{"compound": "triclinic SrZr7SbO16", "space_group": "No. 1", "method": "r2SCAN0", "calculated band gap [eV]": 2.85}
{"compound": "monoclinic Rb2Ca2O3", "space_group": "No. 14", "method": "HSE06 hybrid DFT", "calculated band gap [eV]": 3.85}
{"compound": "rhombohedral K2Ca(SeO3)2", "space_group": "No. 166", "method": "HSE06 hybrid DFT", "calculated band gap [eV]": 5.79}
{"compound": "SrAg2GeSe4", "space_group": "I-4", "method": "HSE06 hybrid DFT", "calculated band gap [eV]": 1.61}
{"compound": "monoclinic W2O3I4", "space_group": "No. 12", "method": "HSE06 hybrid DFT", "calculated band gap [eV]": 0.00}
{"compound": "orpiment (arsenic trisulfide)", "space_group": "No. 14", "method": "HSE06 hybrid DFT", "calculated band gap [eV]": 2.78, "experimental value": "band gap 2.7 eV (monoclinic alpha (orpiment), optical absorption)"}
{"compound": "tetragonal BaCaTi2O6", "space_group": "No. 123", "method": "HSE06 hybrid DFT", "calculated band gap [eV]": 3.33}
{"compound": "monoclinic Ir2AsO6", "space_group": "No. 12", "method": "HSE06 hybrid DFT", "calculated band gap [eV]": 0.00}
{"compound": "tetragonal Ca2Pt4AlSi3", "space_group": "No. 115", "method": "r2SCAN meta-GGA", "calculated band gap [eV]": 0.00}
{"compound": "InSb (indium antimonide)", "method": "r2SCAN+rVV10", "calculated band gap [eV]": 0.08, "experimental value": "band gap 0.18 eV (cubic, 300 K)"}
{"compound": "InNb3O9", "space_group": "C2/c", "method": "HSE06 hybrid DFT", "calculated band gap [eV]": 5.18}
{"compound": "tetragonal Ga2GeS", "space_group": "No. 122", "method": "HSE06+D3", "calculated band gap [eV]": 1.75}